Computed values

1T-tin(IV) selenide, biaxial ε∥ = +2.4%, (0001) plane by r²SCAN+rVV10 => mean atomic volume 27 Å³/atom; vs measured: unstrained SnSe2 (P-3m1): volume 25.64 Å³/atom (diffraction)
tetragonal Fe2CoNi (P4/mmm) by PBE => E_f 0.0 eV atom⁻¹
cubic BaSrHfPbO6 (F-43m) by PW91 (remark: doubtful: it includes the strain energy of another functional's geometry) => E_f -2.7 eV atom⁻¹
tetragonal Li2PbTiO4 (I-4m2) by PBEsol (remark: doubtful: the gap is so narrow that the bands may be inverted) => harmonic average of the effective mass of holes over crystal directions 0.674 m₀
Bi4Sb2Te9, two-dimensional crystal, in-plane strain: -0.5%, biaxial by PBE+D3 (remark: doubtful) => CBM depth below vacuum 4.2 eV
CdHgSTe (Pmm2) by PBE+D4 => E_f -0.3 eV atom⁻¹
monoclinic Cd2Mg2S3Se (Cm) by PBEsol => E_f -1.0 eV atom⁻¹
LaCeBr6 (P-6), +3% uniaxial strain along [0001] by HSE06 => theoretical energy band gap 4.0 eV
MgMnTe2 (R3m) by PBEsol (remark: not the ground state) => largest single-site spin moment (m_max) 4.333 μ_B, harmonic average of the effective mass of holes over crystal directions 0.304 m₀
orthorhombic aluminum orthophosphate (AlPO4) (Pnma) by LDA => mean atomic volume 10 Å³/atom; vs measured: AlPO4 (P3121): volume 12.86 Å³/atom (diffraction)
Mg2HfGeO6 (R3), +2.25% biaxial strain in the (0001) plane by PBE => mean atomic volume 11 Å³/atom
trigonal VSnSe4 (P-3m1), -1% strain applied along the [11-20] axis by PBE+D3(BJ) => mean atomic volume 22 Å³/atom
orthorhombic WMo3Te8 (Pmm2) by rVV10 => unit-cell parameter a 3.599 Å, b 14.23 Å, cell parameter along the c axis 6.233 Å, ρ 7.763 g/cm³, average nearest-neighbor distance 2.765 Å
hexagonal SrMnS3 (P63mc) by PBEsol (remark: doubtful) => density of states within about 0.2 eV of the Fermi energy 0.200 states/eV per atom, spin polarisation in the vicinity of the Fermi level -24.55 %
rhombohedral Al2PSb (R-3m) by SevenNet-l3i5 (machine-learned potential) => softest optical mode frequency at q = 0 (negative if unstable) 69.39 cm-1
MgZn3Se2Te2 (P3m1), +1.6% biaxial strain in the (0001) plane by PBE+rVV10L+U => theoretical smallest direct gap 0.889 eV